Calculated properties

crystal & symmetry & system & method & result & experimental value \\
\hline
half-Heusler ScPdSb & F-43m & - & HSE & calculated widest gap near the Fermi level 0.478 eV; calculated gap between filled and empty levels 0.478 eV & band gap = 0.23 eV \\
In3AlGa2N6(10-10) surface & P31m & 5.1 Å thick layer & GGA-PBE & ionization potential 5.19 eV & - \\